Calculated properties

ordered Ga₀.₇₅Al₀.₂₅P₀.₅As₀.₅ (P-4m2) was studied in PBEsol0, where its calculated smallest direct gap equals 2.565 eV.
Ga3AlAs3Sb (Amm2) was studied in PET-OMAD-S+D3(BJ) (machine-learned potential), where its Hill-averaged shear modulus GH equals 34.75 GPa, its modulus of elasticity (Hill average) equals 88.38 GPa, its Poisson's ratio (Hill) equals 0.272, its Vickers hardness HV from an empirical formula equals 5.247 GPa, its polycrystalline P-wave velocity equals 4.630 km s⁻¹ and its transverse wave speed cT in a polycrystalline solid equals 2.592 km s⁻¹.
Within rigid-ion Morse (force field), ordered Mg₀.₅Zn₀.₅GeO₃ (Pmc2₁) is found to have an average volume per atom of 9.3 Å^3/atom.
rutile-type calcium dibromide (uniaxial strain ∥ [110]: +2%, transverse dimensions constant) was studied in GGA-PBE, where its conduction-band effective mass equals 0.47 m0.
Within r2SCAN+rVV10, ordered ZrS₀.₅SeTe₀.₅ (P3m1) (-1% [1-100] uniaxial strain) is found to have a density of states N(E) averaged over approximately EF ± 0.4 eV of 0.355 states/eV per atom.
Within r²SCAN, ordered Si₂.₅Ge₀.₅C₂ (Imm2) (biaxially strained by -2.25% in the (001) plane) is found to have an average volume per atom of 11.6 Å^3/atom.
Within SCAN, gallium mononitride (GaN) is found to have an average volume per atom of 11.4 Å^3/atom. In the lab, it shows a volume of 11.52 Å³/atom (diffraction).
Sb2S2Te (I41md) was studied in vdW-DF2, where its harmonic mean of the directional hole effective masses equals 0.581 m0.
Within GGA-PBE, Ti₅HfN₆ (C2/m) (biaxially strained by +1.6% in the (010) plane) is found to have a density of states N(E) averaged over approximately EF ± 0.4 eV of 0.408 states/eV per atom.
Within MACE-MPA-0 (machine-learned potential), TiPtRu₃Si₅ (P4mm) (remark: without LO-TO splitting) is found to have a highest phonon wavenumber at q = 0 (without LO–TO splitting) of 390 cm-1.
Within GFN1-xTB (tight binding), 3R-MoS2 (R3m) (+2.25% biaxial strain in the (0001) plane) (remark: doubtful: it relaxed to a cell whose proportions differ from the given one's by over 8%) is found to have a lowest zone-centre optic mode frequency (negative when imaginary) of 229.2 cm-1.
ordered Cd₀.₈Zn₀.₂Se (I-4m2) (uniaxial strain ∥ [001]: +1.6%, transverse dimensions constant) was studied in mBJ, where its calculated smallest direct gap equals 1.939 eV.
Within TPSS, Mg (Fm-3m) (remark: doubtful) is found to have a mean carrier speed at the Fermi energy of 11.03 10⁵ m/s.
HfGeSi4N8 (I-4) was studied in GGA-PBEsol, where its unit cell dimension a equals 6.738 angstrom, its c equals 6.599 angstrom, its density equals 5.270 g/cm^3, its mean nearest-neighbour distance equals 1.767 angstrom, its distance from hafnium to the closest atom in its first coordination shell equals 1.997 angstrom and its longest center-to-vertex distance in the Hf coordination polyhedron equals 1.997 angstrom.
Within GGA-PBE, anti-CdI2-type Ti2O (P-3m1) (-4.5% biaxial strain in the (0001) plane) is found to have a unit cell dimension a of 2.845 angstrom, a c of 4.960 angstrom, a density of 5.335 g/cm^3, a mean nearest-neighbour distance of 2.129 angstrom, a distance from oxygen to the closest atom in its first coordination shell of 2.129 angstrom and a longest center-to-vertex distance in the O coordination polyhedron of 2.129 angstrom. When unstrained Ti2O (anti-CdI2 type, P-3m1) is measured, a = 2.96 Å (298 K). When unstrained Ti2O (hexagonal, P-3m1) is measured, the density is 5 g/cm³ (X-ray density).
Within MACE-MPA-0 (machine-learned potential), Sr2ZrTiO6 (Fm-3m) is found to have an average volume per atom of 13.5 Å^3/atom.
Within HSE06@PBE, a sheet of WS2 is found to have an electron affinity of 3.52 eV.
Ag₅Pd₅EuK (Cmm2) was studied in PET-OMat-S (machine-learned potential) (remark: without LO-TO splitting), where its highest phonon wavenumber at q = 0 (without LO–TO splitting) equals 225 cm-1.
TaNiAl2 (I-4m2) was studied in MACE-MPA-0 (machine-learned potential), where its lowest zone-centre optic mode frequency (negative when imaginary) equals 111.1 cm-1.
Within GGA-PBEsol, ordered Ba₀.₅Ca₀.₅Al₄ (Cmmm) is found to have a lowest zone-centre optic mode frequency (negative when imaginary) of 55.30 cm-1.
Within GGA-PBE, tetragonal perovskite lead(II) titanate (+3% [100] uniaxial strain) is found to have a c of 4.669 angstrom, a density of 7.148 g/cm^3, a mean nearest-neighbour distance of 1.993 angstrom, a distance from oxygen to the closest atom in its first coordination shell of 1.738 angstrom, a longest center-to-vertex distance in the O coordination polyhedron of 2.034 angstrom and a mean ε_trans of -1.460 %. In experiments on unstrained PbTiO3 (P4mm), the density is 7.78 g/cm³ (ceramic). In experiments on unstrained PbTiO3 (tetragonal perovskite, P4mm), a = 3.904, c = 4.152 Å (300 K).
Within PET-OMat-S+D3(BJ) (machine-learned potential), trigonal tellurium (P3₁21) (at 3 GPa) (remark: without LO-TO splitting) is found to have a highest phonon wavenumber at q = 0 (without LO–TO splitting) of 147 cm-1. Experimentally, Te (P3221) at ambient pressure has a highest zone-centre phonon of 142 cm⁻¹ (Raman).
MgBaSeTe (R3m) was studied in SevenNet-l3i5+D3(BJ) (machine-learned potential), where its bulk modulus equals 44 GPa.
BiCu (P6₃/mmc) (+2.4% [1-100] uniaxial strain) was studied in GGA-PBEsol, where its mean ε_trans equals -0.809 %.
Within PW91, ordered Zr₀.₅Ti₀.₅H (Pmmm) (remark: doubtful: it includes the strain energy of another functional's geometry) is found to have an E_form of -0.39 eV atom⁻¹.
ZnIn₂F₄ (I4/mmm) was studied in GGA-PBEsol, where its conduction-band effective mass equals 0.40 m0.
Within PET-OMat-S (machine-learned potential), ordered CdS₀.₅Se₀.₅ (P-4m2) (biaxially strained by -1.5% in the (001) plane) is found to have an E(ε) − E(0) of 1.835 meV atom⁻¹ and an average in-plane stress (σxx + σyy)/2 (tensile > 0) of -0.713 GPa.
RuNiSi (F-43m) (on the lattice of CoNiSi) was studied in WC, where its maximum local spin moment equals 0.000 μ_B.
germanium carbide (GeC) (P6₃/mmc) (starting from the P63/mmc structure) was studied in PBEsol+D3(BJ), where its E_form equals 0.95 eV atom⁻¹.
ditantalum pentoxide (Ta₂O₅) (I4/mmm) (at 7.5 GPa) was studied in HSE06@PBE, where its calculated band gap Eg equals 3.61 eV. As measured, Ta2O5 (phase not stated) at ambient pressure has a band gap of 3.85 eV (crystalline).
Mn₂BeGeO₄ (C222₁) was studied in PBE+U, where its E_form equals -1.96 eV atom⁻¹.
CuLiB₂C₂ (Imm2) was studied in PET-OMAD-S (machine-learned potential), where its bulk modulus equals 162 GPa.